Ge3VS8F48 [P-1] was studied in r2SCAN+rVV10, where its volume equals 13.9 Å³/atom.

As measured, AlAu4 (P213) has a volume of 16.59 Å³/atom (diffraction). Within r2SCAN meta-GGA, AlAu4 [I4/m, no. 87] is found to have a volume of 16.9 Å³/atom.